Calculated properties

Calculations on PdAlSn [#216] with PBEsol yield a volume of 19.3 A^3/atom.

Calculations on β1-trinickel silicide with OFR2 yield a volume of 10.4 A^3/atom.

Calculations on Nb2O2IBr3 [P1] (+3% uniaxial strain along [010]) with CHGNet 0.3.0+D3(BJ) (machine-learned potential) (remark: doubtful: it relaxed to a cell whose proportions differ from the given one's by over 8%) yield a volume of 23.5 A^3/atom.

With PBEsol, we obtain for Ag3Al5 [#187] a volume of 16.3 A^3/atom.

With PBEsol+D3(BJ), we obtain for SrZn2GaGe [I4mm] a volume of 18.8 A^3/atom.

Calculations on Sc2PBi [#194] with OFR2 yield a volume of 22.1 A^3/atom.

With PBEsol, we obtain for HfThI8 [#119] a volume of 36.9 A^3/atom.

Calculations on CH5NO2 [#7] with PBEsol+D3(BJ) yield a volume of 8.6 A^3/atom.

With BEEF-vdW, we obtain for SnSi5 [#119] (under 3 GPa pressure) a volume of 21.9 A^3/atom.

With LDA, we obtain for HfTiWSn [#99] a volume of 17.7 A^3/atom.

With BEEF-vdW, we obtain for TaAg2In [#10] a volume of 19.4 A^3/atom.

With mBEEF, we obtain for K2CdO2 [#139] a volume of 22.2 A^3/atom. In experiments on K2CdO2 (Pbcn), the volume is 19.20 Å³/atom (diffraction).

With rVV10, we obtain for Hf2SnS2Se4 [#156] (ε_biax = +1.5% in the (0001) plane) a volume of 25.7 A^3/atom.

With PBEsol, we obtain for Ir5Al4Ge [P4/mmm] (-1% uniaxial strain along [110]) a volume of 13.6 A^3/atom.

Calculations on Rb2AlGaSiGe [#8] with PBEsol yield a volume of 29.5 A^3/atom.

Calculations on YNi4Ga [#65] with PBEsol yield a volume of 13.6 A^3/atom.

With r2SCAN, we obtain for Co2Ni3Ag [#123] a volume of 11.8 A^3/atom.

With r2SCAN, we obtain for LaNi2In2B [#123] a volume of 17.5 A^3/atom.

Calculations on TiCoGe [#189] (-3.6% uniaxial strain parallel to [11-20]) with PBEsol yield a volume of 13.1 A^3/atom.

Calculations on InAl3Sb2P2 [#156] with r2SCAN yield a volume of 26.1 A^3/atom.

With r2SCAN+SOC, we obtain for Mg2GaSi [#38] (-0.75% uniaxial strain parallel to [100]) a volume of 19.1 A^3/atom.

Calculations on WNi4 [I4/m] (+2% uniaxial strain along [100]) with CHGNet 0.3.0 (machine-learned potential) yield a volume of 11.7 A^3/atom. Measurements on unstrained WNi4 (I4/m) find a volume of 11.67 Å³/atom (diffraction).

Calculations on SrMg2PtSn [#42] with r2SCAN yield a volume of 24.7 A^3/atom.

With r2SCAN, we obtain for Si2CGe [P63mc] a volume of 15.2 A^3/atom.

Calculations on sodium bismuth sulfide (NaBiS2) [#166] with LDA yield a volume of 22.8 A^3/atom.

Calculations on Ni2PdSe4 [#65] with HSE06 yield a volume of 17.9 A^3/atom.

Calculations on TiTaC2 [P-3m1] with LDA yield a volume of 10.3 A^3/atom.

Calculations on CsNaPdH2 [#107] (ε_biax = +0.75% in the (001) plane) with r2SCAN+D3(BJ)-ATM yield a volume of 22.1 A^3/atom.

With rVV10, we obtain for ordered In0.75Ga0.25Se [#160] (-1.6% uniaxial strain parallel to [11-20]) a volume of 29.2 A^3/atom.

With PBEsol, we obtain for Ca2MgZn3 [R-3m] a volume of 20.9 A^3/atom.

Calculations on MgTaN2 [#141] with HSE06 yield a volume of 10.1 A^3/atom.

Calculations on InAl3P3As [#25] (ε_biax = -0.75% in the (001) plane) with GFN1-xTB (tight binding) yield a volume of 22.5 A^3/atom.